DFT results

Q: What does r2SCAN meta-GGA give for Ag2HgSiSeS3 [Cm]?
A: The ion-clamped dielectric constant (r²SCAN) is 7.26.

Q: What does r²SCAN+rVV10 give for Fe3Al2Ge [P63/mmc]?
A: The maximum atomic magnetic moment μ_max is 2.30 Bohr magnetons, the magnetization is 0.00 T, the magnitude of the spin polarization at the Fermi level is 0.00 % and the energy change from FM to the most stable non-FM ordering is -52 meV per magnetic atom.

Q: What does r²SCAN+rVV10 give for lithium vanadium oxide (Li6V2O7) [P-1]?
A: The elastic shear modulus is 77 GPa and the Young's modulus E is 189 GPa.

Q: What does r2SCAN meta-GGA give for the (20-1) surface of Pd8Ge2As [C2/m]?
A: The work function φ is 4.75 eV.

Q: What does r2SCAN meta-GGA give for BiCd2O2(AsO4) [Cmc21]?
A: The bulk modulus B is 69 GPa.

Q: What does r2SCAN meta-GGA give for the (211) surface of SrMg4Sn2 [P42/mnm]?
A: The work function φ is 3.64 eV.

Q: What does r²SCAN+rVV10 give for Zr2PdGe [P21/m]?
A: The V/N is 19.1 Å³/atom.

Q: What does DD-r²SCANH with spin-orbit coupling give for ordered Mg0.25Cd0.75S [P-43m]?
A: The DD-r2SCANH minimum direct gap minus fundamental gap is 0.00 eV.

Task: estimate the r2SCAN meta-GGA result for samarium palladium antimonide (SmPdSb2) [P4/nmm].
Answer: elastic shear modulus 32 GPa and Young's modulus E 83 GPa

Task: estimate the RPA on RPBE's orbitals, for r²SCAN's lowest face result for RaF2 (radium fluoride) [Fm-3m].
Answer: surface energy γ (RPA) 0.35 J/m^2

Task: estimate the r2SCAN meta-GGA result for the (1 0 0) surface of C15 HfNi2.
Answer: r2SCAN molecular adsorption energy of NH3 -1.33 eV

Task: estimate the HSE06 hybrid DFT result for tetragonal LaVO4 [I41/amd].
Answer: calculated minimum direct band gap 4.61 eV and bandgap calculated with spin–orbit coupling (SOC) 4.58 eV
Experiment gives LaVO4 (monoclinic monazite, P21/c) a band gap of 3.5 eV (powder).

Task: estimate the HSE06 hybrid DFT result for strontium magnesium oxide (SrMgO2) [Pnma].
Answer: V/N 13.8 Å³/atom

Task: estimate the r2SCAN meta-GGA result for ordered Sb2Se0.75S2.25 [P-1].
Answer: ion-clamped dielectric constant (r²SCAN) 12.04

Q: What does a fit to the RPA's screening (on r²SCAN's bands) give for In6TeO12 [R-3]?
A: The screening wave vector is 1.42 Å⁻¹.

Q: What does r²SCAN+rVV10 give for strontium magnesium chloride (SrMg2Cl6) [P-31m]?
A: The calculated E_gap is 6.24 eV.

Q: What does r2SCAN meta-GGA give for the (1 0 0) surface of PtAsP [P213]?
A: The E_surf is 1.39 J/m^2.

Task: estimate the r2SCAN meta-GGA result for the (1 3 0) surface of tantalum ruthenium silicide (Ta11RuSi24) [C2].
Answer: E_surf 2.20 J/m^2

Q: What does DFT-LDA give for hafnium niobium boride (HfNbB2) [Amm2]?
A: The net magnetic moment μ is 0.00 μB/atom.

Q: What does G0W0@r²SCAN (with r²SCAN's spin-orbit coupling added) give for cubic perovskite PTO?
A: The calculated Eg,dir − Eg (G0W0+SOC) is 0.02 eV.

Task: estimate the DFT-LDA result for scandium nickel phosphide (ScNi4P2) [P42/mnm].
Answer: volumetric mass density 7.03 g/cm^3 and D(EF) 0.65 per eV per atom

Task: estimate the r²SCAN+rVV10 result for bismuth cobalt oxide (BiCo2O6) [P-31m].
Answer: volumetric mass density 7.54 g/cm^3, E_compound − E_competing phases 5 meV/atom, E_coh 4.46 eV per atom and D(EF) 0.56 per eV per atom

Q: What does r²SCAN+D4 give for PtTeSe [P3m1]?
A: The V/N is 22.8 Å³/atom.

Q: What does r2SCAN meta-GGA give for La3Mg2Pd3In [Amm2]?
A: The net magnetic moment μ is 0.00 μB/atom.

Task: estimate the the study of doping limits (r²SCAN, against HSE06's band edges) result for ordered Cd0.2Zn0.8Se [I-4m2].
Answer: depth of the n-type pinning level below the bottom of the conduction band -0.22 eV and p-type Fermi-level pinning energy above the valence-band maximum -0.38 eV

Q: What does HSE06 hybrid DFT give for MgAl2SiN4 [Pc]?
A: The HSE06 minimum same-k energy spacing from the lowest conduction band to the next near the conduction band minimum (up to 5 eV) is 1.19 eV.

Q: What does r2SCAN meta-GGA give for cerium neptunium oxide (Ce3NpO8) [R-3m]?
A: The bulk modulus B is 197 GPa.

Q: What does r2SCAN meta-GGA give for the (1 0 1) surface of gadolinium palladium arsenide (GdPd3As2) [C2/m]?
A: The E_surf is 1.11 J/m^2.

Task: estimate the r²SCAN+rVV10 result for the (2 1 0) surface of bismuth magnesium sulfide (Bi2MgS4) [Fd-3m].
Answer: E_surf 0.54 J/m^2

Q: What does G0W0@r²SCAN (with r²SCAN's spin-orbit coupling added) give for LiAgSiF6 [P-31c]?
A: The calculated direct QP gap (G₀W₀+SOC) is 7.62 eV and the calculated Eg,dir − Eg (G0W0+SOC) is 0.02 eV.

Task: estimate the r²SCAN+rVV10 result for P2S7 [P21/c].
Answer: bulk modulus B 12 GPa

Q: What does r²SCAN+rVV10 give for LiZnAsO4 [R3]?
A: The net magnetic moment μ is 0.00 μB/atom.